Calculated properties

As measured, Rb2KScF6 (P21/c) has a volume of 18.16 Å³/atom (150 K, diffraction). DFT-r2SCAN predicts that Rb2KScF6 [R3, no. 146] has a mean atomic volume of 19.0 Å³/atom.